Relaxed structures from a DFT study of interstitial Mn in As2Te3 (C2/m)

They can include metastable forms and reference structures, such as a clean host or a free molecule. Learned potentials proposed many of the starting structures, and made any amorphous part.

A periodic cell (As40MnTe60, charge +2, atomic moments summing to 4.5 μB), relaxed in r2SCAN+rVV10:
101
Lattice="-14.6132 0 -0.0479 -6.4507 10.0542 -9.9761 -6.4507 -10.0542 -9.9761" pbc="T T T"
Te -14.784 -0.001 -19.618
As -17.337 0.011 -18.563
Te -12.657 -2.059 -17.141
Te -19.951 0.01 -17.117
Te -12.661 2.068 -17.14
Te -16.43 -2.003 -16.611
Te -23.714 0.001 -16.645
Te -16.436 2.011 -16.615
As -11.61 0.006 -15.778
As -11.523 -4.018 -15.578
As -18.875 -1.988 -15.597
As -18.879 2.015 -15.6
As -11.528 4.035 -15.58
As -15.253 -0.006 -14.451
As -15.084 -4.067 -14.435
As -22.349 -1.992 -14.396
As -22.366 1.969 -14.398
As -15.088 4.051 -14.432
Te -17.507 -4.03 -13.399
Te -10.202 -2.123 -13.363
Te -17.636 0.003 -13.36
Te -10.212 2.125 -13.359
Te -17.515 4.037 -13.398
Te -10.202 -6.042 -13.314
Te -10.204 6.043 -13.314
Mn -11.978 -0.006 -13.116
Te -14.007 -6.043 -12.906
Te -21.296 -4.027 -12.905
Te -14.055 -1.97 -12.9
Te -21.303 -0.008 -12.87
Te -14.056 1.97 -12.899
Te -21.304 4.006 -12.901
Te -14.012 6.03 -12.907
As -9.282 -8.082 -11.397
As -16.584 -6.029 -11.435
As -9.283 -4.109 -11.352
As -16.691 -2.003 -11.37
As -16.692 1.982 -11.37
As -16.585 6.01 -11.437
As -9.285 8.056 -11.398
As -9.279 4.087 -11.349
As -9.227 -0.012 -11.217
Te -11.846 -8.061 -10.33
Te -19.14 -6.031 -10.346
Te -11.843 -4.045 -10.317
Te -19.185 -2.018 -10.323
Te -11.861 0.002 -10.288
Te -19.187 2.017 -10.321
Te -11.845 4.055 -10.31
Te -19.14 6.033 -10.345
Te -11.847 8.063 -10.328
Te -15.637 -8.04 -9.711
Te -15.65 -3.999 -9.704
Te -15.681 0.001 -9.691
Te -15.652 4.002 -9.703
Te -15.637 8.04 -9.717
Te -8.335 -6.055 -9.641
Te -8.332 -2.025 -9.62
Te -8.339 2.024 -9.621
Te -8.333 6.054 -9.641
As -18.167 -8.025 -8.654
As -18.168 8.049 -8.658
As -10.921 -6.066 -8.607
As -18.192 -4.037 -8.596
As -18.224 0.013 -8.575
As -18.188 4.059 -8.594
As -10.917 6.085 -8.607
As -10.892 -2.097 -8.525
As -10.902 2.113 -8.526
Te -13.491 -6.024 -7.146
Te -6.171 -4.008 -7.124
Te -13.472 -2.011 -7.119
Te -6.183 0.01 -7.106
Te -13.476 2.039 -7.113
Te -6.169 4.022 -7.123
Te -13.486 6.048 -7.14
Te -17.261 -6.021 -6.69
Te -9.977 -4.023 -6.659
Te -17.284 -2.005 -6.667
Te -17.277 2.005 -6.669
Te -9.973 4.026 -6.652
Te -17.26 6.022 -6.689
Te -9.972 0 -6.634
As -12.415 -4.035 -5.606
As -5.111 -2.004 -5.606
As -12.396 0.014 -5.598
As -5.105 2.027 -5.608
As -12.411 4.062 -5.601
As -15.936 -4.031 -4.427
As -8.664 -2.004 -4.434
As -15.94 -0.013 -4.432
As -8.663 1.987 -4.433
As -15.936 4.008 -4.43
Te -11.089 -2.007 -3.386
Te -11.086 2.013 -3.384
Te -3.754 -0.001 -3.336
Te -14.86 -2.022 -2.917
Te -7.573 -0.007 -2.92
Te -14.861 2 -2.918
As -10.152 -0.009 -1.472
Te -12.698 0.001 -0.379

A periodic cell (As20MnTe30, charge +2, atomic moments summing to 4.4 μB), relaxed in r2SCAN+rVV10 with forces of up to 0.12 eV/Å left:
51
Lattice="-0.8559 0 9.9521 7.3066 -10.0542 0.0239 7.3066 10.0542 0.0239" pbc="T T T"
Te 5.383 2.017 0.326
Te 5.389 5.989 0.332
Te 5.417 -6.054 0.515
Te 5.403 -1.945 0.48
Te 12.723 -0.092 0.502
As 2.83 2.005 1.428
As 10.144 -4.032 1.461
As 2.843 -2.003 1.464
As 10.156 -0.036 1.487
As 9.856 3.984 1.63
Te 7.35 3.956 2.659
Te 7.548 -8.026 2.753
Te 7.553 -4.056 2.75
Te 7.57 -0.032 2.971
Te 7.552 8.051 2.95
Te 3.709 4.004 3.313
Te 3.809 -4.049 3.387
Te 11.025 -2.08 3.413
Te 3.708 0.04 3.374
Te 11.128 1.995 3.408
As 8.553 -6.041 4.27
As 8.562 -2.124 4.341
As 1.256 0.085 4.312
As 8.893 6.484 4.636
As 8.909 1.538 4.657
Mn 8.133 4.031 5.131
As 5.049 1.939 5.63
As 5.051 6.083 5.617
As 5.264 -6.039 5.742
As 5.119 -2.077 5.672
As 12.456 0.036 5.704
Te 9.934 -4.023 6.633
Te 2.585 -1.984 6.574
Te 9.921 -0.055 6.596
Te 2.623 1.978 6.61
Te 10.176 4.007 6.864
Te 6.167 4.006 7.05
Te 6.141 -0.052 7.107
Te 6.164 8.057 7.102
Te 6.268 -8.101 7.166
Te 6.265 -3.985 7.159
As 3.377 4.008 8.509
As 10.911 -2.12 8.748
As 3.587 0.079 8.723
As 3.663 -4.068 8.852
As 10.985 2.015 8.857
Te 8.27 -6.038 9.639
Te 8.352 -1.997 9.695
Te 1.034 -0.052 9.671
Te 8.409 1.978 9.704
Te 8.398 6.019 9.705

A periodic cell (As20MnTe30, charge +1, atomic moments summing to 3.7 μB), relaxed in r2SCAN+rVV10 with forces of up to 0.20 eV/Å left:
51
Lattice="-0.8559 0 9.9521 7.3066 -10.0542 0.0239 7.3066 10.0542 0.0239" pbc="T T T"
Te 5.463 -6.031 0.322
Te 5.484 -1.968 0.34
Te 5.459 6.045 0.269
Te 12.75 0.001 0.38
Te 5.436 2.038 0.377
As 2.988 -2.021 1.415
As 2.859 1.988 1.389
As 10.272 4.045 1.447
As 10.266 -4.033 1.498
As 10.189 0.015 1.45
Te 7.478 8.129 2.527
Te 7.5 3.956 2.643
Te 7.578 -7.98 2.771
Te 7.73 -3.993 2.866
Te 7.647 -0.028 2.89
Te 4.205 -3.99 3.127
Te 11.205 -1.984 3.373
Te 3.678 -0.009 3.395
Te 11.073 2.062 3.426
Te 3.848 4.016 3.357
As 1.195 -0.012 4.159
As 7.521 6.074 4.154
As 8.696 -6.043 4.317
As 8.625 2.027 4.308
As 8.786 -1.976 4.404
Mn 2.49 -3.996 5.003
As 5.01 6.049 5.618
As 5.206 -6.02 5.724
As 12.407 0.015 5.68
As 5.169 2.032 5.687
As 5.294 -1.968 5.773
Te 2.772 -1.914 6.648
Te 9.948 0.039 6.59
Te 2.716 2.01 6.575
Te 9.877 -4.022 6.745
Te 10.013 4.002 6.689
Te 6.239 -8.053 7.132
Te 6.196 4.066 7.08
Te 6.167 8.045 7.061
Te 6.269 -4.017 7.208
Te 6.296 0.046 7.202
As 3.566 4.041 8.533
As 3.614 -3.996 8.593
As 10.852 -2.076 8.565
As 3.714 0.103 8.684
As 11.022 1.944 8.72
Te 1.147 0.007 9.621
Te 8.415 6.05 9.637
Te 8.378 -6.024 9.69
Te 8.374 -1.994 9.724
Te 8.452 2.043 9.709

A periodic cell (As40MnTe60, charge +1, atomic moments summing to 3.7 μB), relaxed in r2SCAN+rVV10:
101
Lattice="-14.6132 0 -0.0479 -6.4507 10.0542 -9.9761 -6.4507 -10.0542 -9.9761" pbc="T T T"
Te -14.8 -0.004 -19.614
As -17.383 0.003 -18.539
Te -12.724 -1.896 -17.291
Te -19.926 -0.011 -17.093
Te -12.624 2.025 -17.085
Te -23.724 -0.015 -16.651
Te -16.388 -2.013 -16.607
Te -16.443 2.02 -16.623
As -12.755 -4.014 -15.739
As -11.553 0.005 -15.602
As -18.874 2.013 -15.588
As -11.533 4.024 -15.576
As -18.812 -2.019 -15.543
Mn -10.466 -4.019 -14.886
As -15.24 -4.054 -14.414
As -15.126 -0.018 -14.415
As -22.408 1.995 -14.392
As -15.085 4.002 -14.397
As -22.399 -1.99 -14.336
Te -17.565 0.003 -13.393
Te -17.524 4.029 -13.372
Te -10.255 -6.103 -13.27
Te -17.712 -4.039 -13.322
Te -10.26 -1.936 -13.282
Te -10.238 1.997 -13.336
Te -10.222 6.031 -13.309
Te -14.063 -6.035 -12.912
Te -14.068 -2.042 -12.933
Te -21.31 0.006 -12.853
Te -14.017 1.99 -12.892
Te -21.328 4.005 -12.896
Te -13.992 6.02 -12.906
Te -21.342 -4.026 -12.847
As -16.604 6.014 -11.478
As -16.669 -6.048 -11.429
As -16.691 -2.035 -11.431
As -16.603 1.989 -11.441
As -9.333 4.028 -11.405
As -9.316 7.995 -11.392
As -9.283 -8.144 -11.287
As -9.316 -4.033 -11.279
As -9.285 0.068 -11.276
Te -19.15 2.005 -10.354
Te -19.117 6.028 -10.373
Te -11.87 -8.069 -10.298
Te -19.179 -6.048 -10.311
Te -11.885 -4.026 -10.296
Te -19.189 -2.001 -10.297
Te -11.871 0.024 -10.296
Te -11.862 4.046 -10.3
Te -11.849 8.015 -10.29
Te -15.606 3.978 -9.766
Te -15.663 -8.033 -9.706
Te -15.68 -4.024 -9.722
Te -15.664 -0.02 -9.726
Te -8.306 6.025 -9.7
Te -15.625 8.069 -9.736
Te -8.368 -6.027 -9.613
Te -8.37 -2.012 -9.604
Te -8.369 2.004 -9.636
As -18.193 -8.062 -8.625
As -10.938 -6.029 -8.553
As -18.195 -4.021 -8.596
As -18.198 0.033 -8.627
As -10.95 2.018 -8.567
As -18.1 4.069 -8.624
As -18.118 8.022 -8.624
As -10.94 -2.003 -8.547
As -10.873 6.032 -8.547
Te -6.219 3.926 -7.349
Te -13.515 -6.026 -7.134
Te -6.173 -4.013 -7.089
Te -13.521 -2.008 -7.147
Te -6.173 0.006 -7.092
Te -13.495 2.027 -7.115
Te -13.382 6.027 -7.122
Te -16.965 6.028 -6.911
Te -17.262 -6.041 -6.671
Te -10.013 -4.021 -6.65
Te -17.259 -2.014 -6.657
Te -17.257 2.025 -6.672
Te -10.006 -0.012 -6.649
Te -9.922 4.003 -6.639
As -12.45 -4.014 -5.626
As -5.08 -1.995 -5.592
As -12.44 0.007 -5.619
As -5.08 2.027 -5.621
As -12.348 4.03 -5.572
As -15.956 -4.039 -4.444
As -8.633 -2.023 -4.417
As -15.967 -0.017 -4.427
As -8.667 1.988 -4.422
As -15.937 3.978 -4.359
Te -11.072 -2.017 -3.389
Te -3.792 0.012 -3.356
Te -11.109 1.995 -3.41
Te -14.874 -2.022 -2.94
Te -7.564 -0.015 -2.901
Te -14.863 1.979 -2.871
As -10.158 -0.017 -1.456
Te -12.699 -0.004 -0.382

A periodic cell (As20MnTe30, charge +1, atomic moments summing to 3.8 μB), relaxed in r2SCAN+rVV10:
51
Lattice="-0.8559 0 9.9521 7.3066 -10.0542 0.0239 7.3066 10.0542 0.0239" pbc="T T T"
Te 5.379 2.024 0.32
Te 5.294 -6.032 0.378
Te 5.289 -1.945 0.367
Te 12.683 0.059 0.351
Te 5.363 6.072 0.419
As 2.866 2.1 1.345
As 10.135 -3.973 1.416
As 2.666 -1.966 1.405
As 10.165 0 1.371
As 9.978 4.051 1.434
Te 7.428 -8.048 2.714
Te 7.369 -3.989 2.671
Te 7.417 0.071 2.695
Te 7.442 3.997 2.844
Te 7.446 8.152 2.861
Te 3.576 -3.991 3.369
Te 10.874 -1.972 3.404
Te 3.679 0.089 3.405
Te 10.963 1.995 3.416
Te 3.575 4.064 3.371
As 8.396 -5.999 4.147
As 8.382 -1.97 4.143
As 1.206 0.079 4.319
As 8.491 2.004 4.324
As 8.43 6.07 4.298
As 4.884 -1.768 5.345
As 4.894 -6.185 5.362
As 5.243 2.105 5.737
As 12.57 -0.012 5.769
As 5.379 6.074 5.837
Te 6.36 -3.996 6.347
Te 10.19 -3.986 6.591
Te 2.624 -2.036 6.633
Te 10.08 -0.022 6.626
Te 2.755 2.112 6.608
Te 9.935 4.121 6.67
Te 6.125 -0.024 7.048
Te 6.141 -7.937 7.058
Te 6.296 4.036 7.324
Te 6.302 8.105 7.336
As 3.479 0.119 8.453
As 10.793 1.97 8.479
Mn 3.294 -3.982 8.595
As 10.924 -2.001 8.596
As 3.615 4.099 8.566
As 5.763 -3.989 8.897
Te 8.376 -5.998 9.62
Te 8.374 -1.971 9.615
Te 0.972 0.075 9.585
Te 8.283 2.01 9.598
Te 8.14 6.075 9.759

A periodic cell (As40MnTe60, charge +1, atomic moments summing to 3.8 μB), relaxed in r2SCAN+rVV10:
101
Lattice="-14.6132 0 -0.0479 -6.4507 10.0542 -9.9761 -6.4507 -10.0542 -9.9761" pbc="T T T"
Te -14.805 0.011 -19.668
As -17.319 0.009 -18.561
Te -12.654 -1.992 -17.093
Te -19.939 -0.005 -17.111
Te -12.665 2.021 -17.117
Te -16.397 -2.012 -16.653
Te -23.747 0.032 -16.632
Te -16.443 2.008 -16.602
As -11.568 -4.016 -15.599
As -18.835 -2.001 -15.64
As -11.592 0.029 -15.591
As -11.599 4.05 -15.613
As -18.859 1.97 -15.545
As -22.534 -1.866 -14.641
As -15.025 -4.03 -14.369
As -15.101 0.001 -14.402
As -22.425 2.045 -14.419
As -15.133 4.023 -14.402
Te -21.08 -4.031 -13.49
Te -17.466 -4.014 -13.362
Te -17.534 -0.021 -13.363
Te -17.57 4.023 -13.367
Te -10.185 -5.941 -13.295
Te -10.212 -2.069 -13.327
Te -10.26 2.039 -13.341
Te -10.241 6.043 -13.34
Te -21.374 0.002 -12.98
Te -13.997 -6.066 -12.878
Te -13.995 -2.003 -12.859
Te -14.036 2.02 -12.899
Te -21.321 4.023 -12.886
Te -14.045 6.028 -12.887
As -9.368 -8.09 -11.466
As -9.387 0.053 -11.471
As -16.575 -6.036 -11.439
As -16.578 -2.012 -11.433
As -16.629 1.994 -11.434
As -9.323 4.034 -11.394
As -16.617 6.023 -11.427
As -9.316 8.027 -11.392
Mn -9.579 -3.992 -11.334
As -7.156 -4.01 -10.859
Te -19.135 -6.052 -10.383
Te -19.139 -1.972 -10.376
Te -19.175 2.007 -10.368
Te -11.897 -8.053 -10.329
Te -11.911 0.021 -10.331
Te -11.853 4.03 -10.318
Te -19.175 6.039 -10.347
Te -11.85 8.048 -10.324
Te -12.041 -4.016 -10.233
Te -15.653 -8.049 -9.696
Te -15.686 -4.015 -9.659
Te -15.65 0.015 -9.693
Te -8.363 2.011 -9.692
Te -15.668 4.02 -9.708
Te -8.331 6.042 -9.678
Te -15.668 8.047 -9.708
Te -8.427 -6.11 -9.591
Te -8.462 -1.914 -9.6
As -18.203 -7.992 -8.657
As -18.223 4.029 -8.65
As -11.078 -6.006 -8.562
As -18.208 -4 -8.642
As -11.1 -2.001 -8.554
As -18.202 -0.015 -8.647
As -10.876 2.036 -8.575
As -10.873 6.056 -8.602
As -18.224 8.059 -8.648
Te -13.466 6.046 -7.182
Te -13.516 -6.053 -7.059
Te -6.247 -3.999 -7.104
Te -13.534 -1.967 -7.05
Te -6.205 0.022 -7.128
Te -13.488 2.05 -7.107
Te -6.199 4.019 -7.133
Te -17.319 -6.015 -6.699
Te -10.033 -4.018 -6.652
Te -17.318 -2.021 -6.696
Te -17.298 1.99 -6.665
Te -9.938 4.025 -6.684
Te -17.298 6.031 -6.708
Te -9.991 0.008 -6.626
As -12.367 4.052 -5.652
As -5.144 -2.002 -5.619
As -12.403 0.066 -5.558
As -5.134 2.016 -5.612
As -12.413 -4.007 -5.536
As -16.063 3.878 -4.633
As -15.952 -4.032 -4.404
As -8.686 -2.027 -4.428
As -15.977 -0.044 -4.444
As -8.67 1.988 -4.441
Te -11.123 -2.005 -3.391
Te -3.81 -0.003 -3.359
Te -11.096 2.037 -3.384
Te -14.914 1.986 -2.993
Te -14.876 -2.025 -2.918
Te -7.593 -0.019 -2.928
As -10.181 0 -1.456
Te -12.728 0.008 -0.393

A periodic cell (As40MnTe60, atomic moments summing to 4.4 μB), relaxed in r2SCAN+rVV10:
101
Lattice="-14.6132 0 -0.0479 -6.4507 10.0542 -9.9761 -6.4507 -10.0542 -9.9761" pbc="T T T"
Te -14.791 0.018 -19.587
As -17.369 0.019 -18.525
Te -12.668 -1.864 -17.339
Te -19.921 -0.004 -17.06
Te -12.595 2.029 -17.056
Te -16.372 -2.011 -16.571
Te -23.684 -0.019 -16.594
Te -16.43 2.029 -16.597
As -12.991 -4.021 -15.839
As -11.535 -0.012 -15.603
As -18.804 -2.015 -15.515
As -18.858 2.017 -15.547
As -11.507 4.015 -15.525
Mn -10.724 -4.03 -14.901
As -15.378 -4.023 -14.454
As -15.119 -0.006 -14.404
As -22.378 2.009 -14.371
As -15.055 4.011 -14.374
As -22.394 -1.986 -14.319
Te -17.558 0.012 -13.371
Te -10.243 -6.087 -13.264
Te -10.255 -1.96 -13.27
Te -10.21 1.999 -13.306
Te -17.505 4.03 -13.345
Te -10.187 6.03 -13.284
Te -17.807 -4.021 -13.217
Te -14.084 -5.997 -12.943
Te -14.092 -2.05 -12.94
Te -13.986 1.999 -12.883
Te -21.283 4.011 -12.871
Te -13.954 6.032 -12.894
Te -21.372 -4.02 -12.795
Te -21.296 0.001 -12.825
As -16.665 -6.019 -11.419
As -16.673 -2.029 -11.425
As -16.584 2.014 -11.397
As -9.289 4.038 -11.372
As -16.565 6.026 -11.419
As -9.288 8.006 -11.359
As -9.257 -8.117 -11.267
As -9.317 -4.019 -11.306
As -9.26 0.064 -11.266
Te -11.85 -8.068 -10.285
Te -11.895 -4.024 -10.271
Te -11.854 0.017 -10.289
Te -19.123 2.005 -10.324
Te -11.828 4.035 -10.288
Te -19.077 6.026 -10.309
Te -11.827 8.018 -10.279
Te -19.164 -6.049 -10.249
Te -19.167 -2 -10.248
Te -15.636 -8.029 -9.696
Te -15.656 -4.02 -9.708
Te -15.637 -0.016 -9.692
Te -15.571 4.001 -9.723
Te -8.287 6.026 -9.654
Te -15.573 8.07 -9.719
Te -8.357 -6.012 -9.591
Te -8.355 -2.025 -9.589
Te -8.338 1.987 -9.617
As -18.161 -8.068 -8.598
As -18.164 -4.024 -8.553
As -18.165 0.026 -8.604
As -10.92 1.988 -8.554
As -10.92 -6.015 -8.539
As -10.92 -2.026 -8.533
As -18.065 4.082 -8.535
As -10.864 6.022 -8.522
As -18.063 7.984 -8.546
Te -6.211 3.873 -7.345
Te -13.508 -6.026 -7.097
Te -13.504 -2.009 -7.095
Te -6.136 -0.017 -7.075
Te -13.462 2.016 -7.084
Te -13.379 6.028 -7.1
Te -6.145 -4.021 -7.048
Te -17.004 6.032 -6.798
Te -17.227 -6.04 -6.611
Te -9.994 -4.019 -6.628
Te -17.218 -2.006 -6.608
Te -9.973 -0.014 -6.626
Te -17.215 2.023 -6.625
Te -9.915 4.014 -6.6
As -12.431 -4.019 -5.58
As -12.398 -0.002 -5.565
As -5.064 2.018 -5.614
As -5.048 -2.003 -5.546
As -12.346 4.025 -5.542
As -15.911 -4.025 -4.411
As -8.607 -2.006 -4.396
As -15.923 -0.011 -4.397
As -8.654 2.004 -4.417
As -15.938 3.992 -4.341
Te -11.056 -2.019 -3.371
Te -11.098 1.996 -3.391
Te -3.754 0.01 -3.333
Te -14.832 -2.014 -2.891
Te -7.532 0.004 -2.897
Te -14.84 2.002 -2.849
As -10.137 -0.01 -1.425
Te -12.671 0.002 -0.348

A periodic cell (As20MnTe30, charge +2, atomic moments summing to 4.5 μB), relaxed in r2SCAN+rVV10:
51
Lattice="-0.8559 0 9.9521 7.3066 -10.0542 0.0239 7.3066 10.0542 0.0239" pbc="T T T"
Te 5.377 -6.077 0.339
Te 5.377 -1.884 0.338
Te 12.675 0.115 0.312
Te 5.36 1.968 0.286
Te 5.394 6.067 0.457
As 10.126 0.036 1.3
As 2.816 2.044 1.281
As 2.723 -2.052 1.355
As 10.031 4.143 1.384
As 10.21 -3.983 1.557
Te 7.463 -8.025 2.746
Te 7.467 0.059 2.74
Te 7.383 -3.985 2.84
Te 7.517 3.983 2.834
Te 7.515 8.169 2.832
Te 3.603 -3.983 3.296
Te 10.924 -1.983 3.432
Te 3.764 0.074 3.414
Te 11.069 2.007 3.44
Te 3.614 4.065 3.412
As 8.421 -6.025 4.236
As 8.423 -1.943 4.232
As 1.273 0.06 4.329
As 8.482 6.078 4.292
As 8.575 2.03 4.351
As 4.835 -6.317 5.314
As 4.847 -1.65 5.322
As 12.505 -0.066 5.69
As 5.191 2.155 5.665
As 5.214 6.068 5.74
Te 2.512 -1.919 6.483
Te 9.814 4.003 6.515
Te 10.015 -0.083 6.626
Te 2.699 2.168 6.599
Te 10.071 -3.98 6.729
Te 5.899 -3.978 6.878
Te 6.093 -8 6.986
Te 6.089 0.038 6.995
Te 6.235 4.082 7.241
Te 6.236 8.055 7.241
Mn 3.382 -3.981 8.196
As 3.433 0.221 8.36
As 10.743 1.869 8.386
As 10.95 -2.044 8.64
As 3.631 4.136 8.611
As 5.966 -3.982 9.515
Te 0.964 0.082 9.543
Te 8.274 2 9.566
Te 8.285 6.069 9.645
Te 8.402 -6.023 9.662
Te 8.413 -1.951 9.658

A periodic cell (As40MnTe60, charge +2, atomic moments summing to 4.5 μB), relaxed in r2SCAN+rVV10:
101
Lattice="-14.6132 0 -0.0479 -6.4507 10.0542 -9.9761 -6.4507 -10.0542 -9.9761" pbc="T T T"
Te -14.803 0.022 -19.662
As -17.317 0.02 -18.545
Te -12.637 -1.974 -17.086
Te -19.922 0.007 -17.079
Te -12.629 2.026 -17.131
Te -16.409 -2.008 -16.607
Te -23.692 0.026 -16.584
Te -16.388 2.007 -16.591
As -11.577 -4.019 -15.593
As -18.847 -1.993 -15.575
As -11.571 0.032 -15.583
As -11.555 4.033 -15.639
As -18.81 1.995 -15.55
As -22.589 -1.766 -14.644
As -15.092 -4.036 -14.411
As -15.097 0.037 -14.436
As -22.393 2.107 -14.396
As -15.09 4.025 -14.392
Te -10.29 -6.062 -13.382
Te -10.29 -1.978 -13.371
Te -17.507 -0.002 -13.357
Te -17.532 4.033 -13.37
Te -17.511 -4.019 -13.326
Te -10.246 2.079 -13.323
Te -10.206 6.035 -13.309
Te -21.417 -4.031 -13.067
Te -21.377 0.05 -13.001
Te -14.005 -6.058 -12.913
Te -14.001 -2.015 -12.9
Te -14.01 2.029 -12.902
Te -14.016 6.024 -12.857
Te -21.285 4.038 -12.844
Mn -9.457 -4.03 -11.634
As -9.399 -8.182 -11.514
As -16.498 -6.056 -11.488
As -16.49 -2.005 -11.48
As -9.397 0.115 -11.5
As -16.597 2.005 -11.423
As -16.568 6.025 -11.427
As -9.311 4.056 -11.335
As -9.311 7.99 -11.345
Te -19.088 -6.087 -10.418
Te -19.079 -1.959 -10.404
Te -19.152 2.019 -10.366
Te -11.894 -8.069 -10.329
Te -11.923 -4.02 -10.296
As -6.846 -4.003 -10.346
Te -11.897 0.025 -10.326
Te -11.839 4.026 -10.285
Te -19.14 6.033 -10.324
Te -11.841 8.04 -10.289
Te -15.616 -8.059 -9.709
Te -8.375 -6.114 -9.685
Te -15.607 -4.016 -9.683
Te -8.386 -1.913 -9.658
Te -15.614 0.015 -9.705
Te -8.35 1.999 -9.674
Te -15.643 4.025 -9.688
Te -15.642 8.036 -9.688
Te -8.353 6.039 -9.593
As -18.183 -7.983 -8.697
As -18.191 -0.037 -8.702
As -11.016 -5.97 -8.589
As -18.094 -4.008 -8.641
As -11.036 -2.064 -8.595
As -10.865 2.017 -8.56
As -18.194 4.055 -8.631
As -18.198 8.029 -8.636
As -10.903 6.05 -8.533
Te -6.176 0.007 -7.16
Te -13.453 -6.049 -7.106
Te -6.237 -4.012 -7.088
Te -13.464 -1.98 -7.104
Te -13.469 2.029 -7.097
Te -6.188 4.002 -7.118
Te -13.492 6.042 -7.083
Te -17.278 -6.012 -6.728
Te -9.986 -4.023 -6.685
Te -17.291 -2.035 -6.729
Te -17.302 6.031 -6.685
Te -9.939 0.004 -6.603
Te -17.25 1.986 -6.6
Te -9.961 4.02 -6.629
As -5.115 -1.996 -5.654
As -12.365 -4.014 -5.567
As -12.367 0.034 -5.573
As -5.127 2.005 -5.606
As -12.394 4.03 -5.593
As -16.134 3.763 -4.667
As -8.661 1.943 -4.479
As -15.906 -4.035 -4.365
As -8.644 -2.034 -4.416
As -15.954 -0.116 -4.419
Te -11.084 -2.02 -3.392
Te -3.81 -0.073 -3.358
Te -11.062 2.016 -3.373
Te -14.934 1.939 -3.024
Te -14.843 -2.045 -2.868
Te -7.561 -0.03 -2.933
As -10.144 -0.017 -1.45
Te -12.696 -0.007 -0.39

A periodic cell (As20MnTe30, atomic moments summing to 3.2 μB), relaxed in r2SCAN+rVV10 with forces of up to 0.11 eV/Å left:
51
Lattice="-0.8559 0 9.9521 7.3066 -10.0542 0.0239 7.3066 10.0542 0.0239" pbc="T T T"
Te 5.516 6.045 0.326
Te 5.377 -6.022 0.362
Te 5.374 -1.986 0.363
Te 12.78 0.027 0.396
Te 5.468 2.013 0.368
As 10.306 -4.006 1.442
As 2.858 -1.976 1.45
As 10.23 -0.025 1.428
As 2.915 2.067 1.395
As 10.166 4.012 1.471
Te 7.391 8.305 2.643
Te 7.397 3.784 2.652
Te 7.572 -7.893 2.76
Te 7.672 -4.001 2.77
Te 7.581 -0.114 2.769
Te 3.989 -4.006 3.148
Te 11.127 -2.002 3.388
Te 3.672 0.02 3.383
Te 10.991 2.024 3.406
Te 3.815 4.042 3.362
As 7.444 6.046 4.003
As 1.194 0.136 4.202
As 8.518 1.904 4.238
As 8.651 -5.976 4.281
As 8.657 -2.038 4.287
Mn 9.601 6.04 5.102
As 5.24 -6.018 5.75
As 5.232 -1.997 5.743
As 5.306 2.002 5.735
As 5.303 6.046 5.732
As 12.62 0.043 5.766
Te 2.718 -1.908 6.606
Te 10.15 -0.009 6.581
Te 2.838 2.052 6.555
Te 10.032 3.943 6.638
Te 10.058 -4.005 6.729
Te 6.315 -7.983 7.209
Te 6.239 -4.003 7.206
Te 6.311 -0.024 7.197
Te 6.35 4.034 7.179
Te 6.356 8.059 7.176
As 10.947 -2.059 8.549
As 3.635 4.098 8.522
As 3.532 -4.005 8.655
As 3.667 0.106 8.678
As 10.977 1.93 8.709
Te 8.442 -5.986 9.638
Te 8.447 -2.021 9.641
Te 1.112 0.083 9.618
Te 8.419 1.953 9.646
Te 8.331 6.044 9.665

A periodic cell (As20MnTe30, charge -1), relaxed in r2SCAN+rVV10 with forces of up to 0.13 eV/Å left:
51
Lattice="-0.8559 0 9.9521 7.3066 -10.0542 0.0239 7.3066 10.0542 0.0239" pbc="T T T"
Te 5.503 6.109 0.284
Te 5.365 -6.037 0.443
Te 5.471 -2.023 0.412
Te 12.657 0.092 0.368
Te 5.518 2.008 0.392
As 2.934 2.015 1.338
As 2.873 -1.94 1.394
As 10.08 -0.009 1.389
As 10.318 -4.036 1.491
As 10.043 4.091 1.545
Te 7.565 -7.938 2.745
Te 7.417 3.964 2.697
Te 7.445 8.209 2.659
Te 7.692 -4.063 2.79
Te 7.486 -0.109 2.806
Te 3.985 -4.07 3.098
Te 11.066 -1.947 3.369
Te 3.69 -0.025 3.4
Te 10.909 2.07 3.444
Te 3.855 3.984 3.357
As 1.19 0.043 4.162
As 8.403 2.009 4.212
As 8.678 -6.035 4.273
As 8.62 -2.017 4.312
As 7.878 6.119 4.482
Mn 2.644 -3.747 5.103
As 5.354 6.065 5.506
As 4.724 -2.484 5.6
As 12.535 0.073 5.74
As 5.442 -6.066 5.823
As 5.492 1.991 5.761
Te 10.086 4.219 6.333
Te 10.045 0.031 6.574
Te 2.973 1.999 6.58
Te 10.01 -4.045 6.727
Te 2.43 -1.988 6.786
Te 6.374 4.191 7.087
Te 6.19 8.075 7.119
Te 6.233 -4 7.228
Te 6.463 0.088 7.215
Te 6.331 -8.089 7.294
As 3.66 4.13 8.442
As 10.836 -2.087 8.484
As 3.954 0.111 8.603
As 10.816 1.958 8.698
As 3.665 -4.056 8.782
Te 8.47 -6.033 9.616
Te 1.196 0.044 9.574
Te 8.278 1.931 9.574
Te 8.351 -2.069 9.703
Te 8.342 6.039 9.68
